Simulation summary

When YSc2Pd3 (space group P4/mmm) is calculated with r²SCAN, the cell parameter a is 3.343 angstrom, the c-axis lattice parameter is 10.22 angstrom, the mass per unit volume is 7.236 g/cm^3, the average nearest-neighbor distance is 2.869 angstrom, the shortest Pd nearest-neighbour distance is 2.820 angstrom and the longest Pd–neighbour distance in the first coordination sphere is 3.343 angstrom. We ran r²SCAN on Ga7AlAs2Sb6 (space group Pm) and found that its cell parameter a is 8.536 angstrom, its lattice parameter b is 4.269 angstrom, its c-axis lattice parameter is 12.00 angstrom, its mass per unit volume is 5.297 g/cm^3, its average nearest-neighbor distance is 2.567 angstrom and its lattice parameter β (conventional cell) is 90.03 °. We ran r²SCAN on Ni2In3 (space group P-3m1) and found that its cell parameter a is 4.378 angstrom, its c-axis lattice parameter is 5.316 angstrom, its mass per unit volume is 8.692 g/cm^3, its average nearest-neighbor distance is 2.632 angstrom, its shortest In nearest-neighbour distance is 2.631 angstrom and its longest In–neighbour distance in the first coordination sphere is 3.149 angstrom. In experiments on Ni2In3 (P-3m1), a = 4.39 Å (experimental value quoted from a crystallographic compilation). We ran HSE on InAl5As3P3 (space group P3m1) (uniaxial strain ε = -1.5% along [11-20]) and found that its cell parameter a is 3.985 angstrom, its c-axis lattice parameter is 19.64 angstrom, its mass per unit volume is 3.523 g/cm^3, its average nearest-neighbor distance is 2.406 angstrom, its shortest In nearest-neighbour distance is 2.537 angstrom and its longest In–neighbour distance in the first coordination sphere is 2.620 angstrom. We ran GGA-PBEsol on CoPt4Zn (space group P4/mmm) and found that its cell parameter a is 2.736 angstrom, its c-axis lattice parameter is 11.21 angstrom, its mass per unit volume is 17.92 g/cm^3 and its average nearest-neighbor distance is 2.626 angstrom. We ran r²SCAN on MnFe3Pd3Ni (space group Pmm2) and found that its cell parameter a is 2.723 angstrom, its lattice parameter b is 3.638 angstrom, its c-axis lattice parameter is 10.83 angstrom, its mass per unit volume is 9.289 g/cm^3, its average nearest-neighbor distance is 2.616 angstrom and its shortest Fe nearest-neighbour distance is 2.572 angstrom. We ran r²SCAN on ScSbS (space group P4/nmm) (uniaxial strain ε = +1.5% along [001]) and found that its cell parameter a is 3.984 angstrom, its c-axis lattice parameter is 8.337 angstrom, its mass per unit volume is 4.989 g/cm^3, its average nearest-neighbor distance is 2.654 angstrom, its shortest Sc nearest-neighbour distance is 2.572 angstrom and its longest Sc–neighbour distance in the first coordination sphere is 3.282 angstrom. We ran r²SCAN on double perovskite Ba2UZnO6 and found that its cell parameter a is 8.398 angstrom, its mass per unit volume is 7.558 g/cm^3, its average nearest-neighbor distance is 2.262 angstrom, its shortest Zn nearest-neighbour distance is 2.119 angstrom and its longest Zn–neighbour distance in the first coordination sphere is 2.119 angstrom. In experiments on it, a = 8.397 Å (experimental value quoted from Galasso). We ran HSE on Pb4Cd2Se3Te3 (space group Cm) (pressure: 1.5 GPa) and found that its cell parameter a is 14.33 angstrom, its lattice parameter b is 4.351 angstrom, its c-axis lattice parameter is 12.25 angstrom, its mass per unit volume is 8.034 g/cm^3, its average nearest-neighbor distance is 2.972 angstrom and its shortest Cd nearest-neighbour distance is 2.824 angstrom. We ran HSE on ordered Al0.5Ga0.5N (space group P3m1) (uniaxial strain ε = -2.4% along [11-20]) and found that its cell parameter a is 3.133 angstrom, its c-axis lattice parameter is 15.39 angstrom, its mass per unit volume is 4.826 g/cm^3, its average nearest-neighbor distance is 1.899 angstrom, its shortest Ga nearest-neighbour distance is 1.915 angstrom and its longest Ga–neighbour distance in the first coordination sphere is 1.954 angstrom. When Ba2CuAg3O4 (space group C2/m) is calculated with r²SCAN, the cell parameter a is 11.91 angstrom, the lattice parameter b is 5.928 angstrom, the c-axis lattice parameter is 5.734 angstrom, the mass per unit volume is 6.684 g/cm^3, the average nearest-neighbor distance is 2.097 angstrom and the lattice parameter β (conventional cell) is 117.1 °. We ran HSE on Rb2CuAgHfTe4 (space group C222) and found that its cell parameter a is 6.535 angstrom, its lattice parameter b is 14.99 angstrom, its c-axis lattice parameter is 6.302 angstrom, its mass per unit volume is 5.548 g/cm^3, its average nearest-neighbor distance is 2.950 angstrom and its shortest Te nearest-neighbour distance is 2.670 angstrom. When L12 TiPd3 (space group Pm-3m) (-1.2% biaxial strain in the (111) plane) is calculated with r²SCAN, the cell parameter a is 3.872 angstrom, the mass per unit volume is 10.50 g/cm^3, the average nearest-neighbor distance is 2.720 angstrom, the shortest Pd nearest-neighbour distance is 2.720 angstrom, the longest Pd–neighbour distance in the first coordination sphere is 2.757 angstrom and the relative change in the (111) interplanar spacing is 0.812 %. When unstrained TiPd3 (Pm-3m) is measured, a = 3.82 Å (diffraction). When WTa2S4Se2 (space group P-6m2) is calculated with r2SCAN+D3(BJ), the cell parameter a is 3.315 angstrom, the c-axis lattice parameter is 19.21 angstrom, the mass per unit volume is 7.558 g/cm^3 and the average nearest-neighbor distance is 2.487 angstrom. When BaSrIn2Al2Te8 (space group P422) is calculated with r²SCAN, the cell parameter a is 8.570 angstrom, the c-axis lattice parameter is 7.053 angstrom, the mass per unit volume is 4.902 g/cm^3 and the average nearest-neighbor distance is 2.806 angstrom. When PbHg3SSe3 (space group P3m1) is calculated with HSE, the cell parameter a is 4.341 angstrom, the c-axis lattice parameter is 15.14 angstrom, the mass per unit volume is 7.243 g/cm^3, the average nearest-neighbor distance is 2.676 angstrom, the shortest Pb nearest-neighbour distance is 2.880 angstrom and the longest Pb–neighbour distance in the first coordination sphere is 3.101 angstrom.